Q: What does DFT (LDA) give for Ge2Sc2Te5 [P-3m1] (+1.2% biaxial strain in the (0001) plane)?
A: The energy relative to the unstrained cell is 2.283 meV/atom and the mean in-plane stress, positive in tension is 1.103 GPa.

Task: estimate the PBE+D3(BJ) result for Si$_{3}$GeN$_{4}$SeO [P1] ((100) biaxial strain, ε$_{∥}$ = +1.5%, ε$_{⊥}$ = 0).
Answer: electron effective mass 0.45 electron masses

Q: What does DFT-PBEsol give for Al$_{4}$PSbAs$_{2}$ [I$\bar{4}$] ((001) biaxial strain, ε$_{∥}$ = +2.4%, ε$_{⊥}$ = 0) (remark: doubtful)?
A: The mean electronic relative permittivity is 10.37 and the long-wavelength refractive index (mean over directions) is 3.221.

Q: What does HSEsol give for ordered Ge$_{0.9}$Si$_{0.1}$ [R3m] (remark: doubtful: the step to a band edge, which was taken from another method's bands, may not hold here)?
A: The computed smallest direct gap is 0.841 eV.

Q: What does DFT-PBEsol give for strontium nickel molybdate [Fm$\bar{3}$m]?
A: The formation energy is -2.30 eV per atom.
Measurements on Sr2NiMoO6 (I4/m) find a formation enthalpy of -2418 kJ/mol (powder, 298.15 K, drop solution calorimetry).

Task: estimate the DFT (LDA) result for PbBr2 [P-3m1].
Answer: energy relative to the R-3m (form 1) structure -1.51 meV/atom

Q: What does revPBE give for MoSb [Pm-3m]?
A: The density of states at the Fermi level is 0.940 states/eV per atom, the mean Fermi velocity is 4.560 10⁵ m/s, the shear modulus (Hill average) is 77.13 GPa, the Young's modulus (Hill average) is 198.1 GPa, the elastic constant C11 is 257.7 GPa and the elastic constant C12 is 100.6 GPa.

Task: estimate the PBE+U result for MgCd$_{2}$Zn$_{3}$Se$_{6}$ [P31m].
Answer: hole mass (harmonic mean over directions) 0.358 m_e

Q: What does EAM (force field) give for Ta2WCo9 [R3m] (-0.75% uniaxial strain along [0001])?
A: The volume is 12.2 Å³ per atom.

Q: What does PBE+D3(BJ) give for GaBNP [R3m] (at the lattice parameters of AlBNP) (remark: doubtful)?
A: The mean electronic relative permittivity is 7.765.

Task: estimate the DFT (LDA) result for LaTiO$_{2}$S [P4/mmm].
Answer: density of states within about 0.2 eV of the Fermi level 0.398 states/eV per atom

Task: estimate the optB88-vdW result for ZrTe2 [P-3m1].
Answer: density of states within about 0.2 eV of the Fermi level 0.283 states/eV per atom and mean Fermi velocity 4.379 10⁵ m/s

Task: estimate the DFT-PBEsol result for wurtzite gallium mononitride [P6$_{3}$mc].
Answer: mean electronic relative permittivity 6.048 and long-wavelength refractive index (mean over directions) 2.459
Experimentally, it has an electronic permittivity of 5.35 (hexagonal, 298 K) and a refractive index of 2.3 (wurtzite, infrared).

Q: What does DFT-PBE give for ZnHfSb2 [R3m]?
A: The density is 6.294 g/cm³, the mean distance to the nearest neighbour is 2.729 Å, the lattice constant a is 4.518 Å, the lattice constant c is 21.82 Å and the mean distance from the Hf site to its 4 nearest neighbours is 2.819 Å.

Task: estimate the PBE+U result for cubic hafnium(IV) oxide.
Answer: computed band gap 3.82 eV
As measured, HfO2 (phase not stated) has a band gap of 5.8 eV (approximate).

Task: estimate the DFT (LDA) result for Pt$_{2}$PbSi [Pmc2$_{1}$] (remark: doubtful: it includes the strain energy of another functional's geometry).
Answer: formation energy -0.33 eV per atom

Task: estimate the DFT-PBEsol result for NbTa$_{5}$C$_{6}$ [P$\bar{3}$m1].
Answer: density of states within about 0.4 eV of the Fermi level 0.320 states/eV per atom

Task: estimate the HSE06@PBE result for Li2TaNbO6 [P4/m] (at 5 GPa).
Answer: computed smallest direct gap 4.178 eV

Q: What does DFT (LDA) give for ordered In$_{0.5}$Al$_{0.5}$N [R$\bar{3}$m] (remark: doubtful: it includes the strain energy of another functional's geometry)?
A: The formation energy is -0.68 eV per atom.

Q: What does DFT-PBEsol give for disodium disilicate [P4/mmm] ((100) plane strained biaxially by +1%)?
A: The energy relative to the unstrained cell is -1.696 meV/atom and the mean in-plane stress, positive in tension is -2.758 GPa.

Q: What does DFT-PBE give for Mo$_{6}$PtSi [Pm$\bar{3}$]?
A: The computed band gap is 0.00 eV.

Task: estimate the SevenNet-l3i5+D3(BJ) (machine-learned potential) result for ordered Sc$_{0.5}$In$_{0.5}$N [C2/m] (uniaxial strain ε = +1.6% along [001]).
Answer: energy relative to the unstrained cell 2.168 meV/atom and uniaxial stress, positive in tension 3.608 GPa

Task: estimate the GFN1-xTB (tight binding) result for ordered Sn$_{0.25}$Ge$_{0.75}$ [P3m1] (uniaxial strain ε = -2.4% along [0001]).
Answer: volume 26.0 Å³ per atom

Task: estimate the DFT (LDA) result for AgAlSeS [I2$_{1}$2$_{1}$2$_{1}$] (remark: doubtful).
Answer: hole mass (harmonic mean over directions) 0.511 m_e

Task: estimate the DFT (r2SCAN) result for TaWMoN$_{3}$ [R3] (remark: without LO-TO splitting).
Answer: highest zone-center phonon 558 cm⁻¹

Task: estimate the DFT-PBEsol result for GeSc$_{2}$SeTe$_{3}$ [Imm2] (uniaxial strain ε = -0.8% along [010]).
Answer: energy relative to the unstrained cell 0.881 meV/atom and uniaxial stress, positive in tension -1.158 GPa

Task: estimate the rigid-ion Morse (force field) result for Sr2CaTi2O7 [I4mm] (+1.5% uniaxial strain along [001]).
Answer: volume 12.8 Å³ per atom

Q: What does SCAN give for In$_{2}$GaN$_{2}$As [Imm2] (remark: doubtful: it includes the strain energy of another functional's geometry)?
A: The formation energy is -0.15 eV per atom.

Task: estimate the PET-OMat-S (machine-learned potential) result for Sn$_{3}$PbGe$_{4}$Si$_{4}$ [Cm].
Answer: volume 26.8 Å³ per atom

Q: What does DFT-PBE give for ZnSnCSe [I2$_{1}$2$_{1}$2$_{1}$] (uniaxial strain ε = -1.5% along [010]) (remark: doubtful: the gap is so narrow that the bands may be crossed or inverted)?
A: The computed smallest direct gap is 0.128 eV.

Q: What does MACE-MPA-0 (machine-learned potential) give for NbTeF$_{2}$ [P4/mmm] ((001) plane strained biaxially by +1.2%)?
A: The energy relative to the unstrained cell is 4.331 meV/atom and the mean in-plane stress, positive in tension is 2.469 GPa.

Q: What does AM05 give for TlBiTeSe [C2/m]?
A: The bulk modulus is 34 GPa.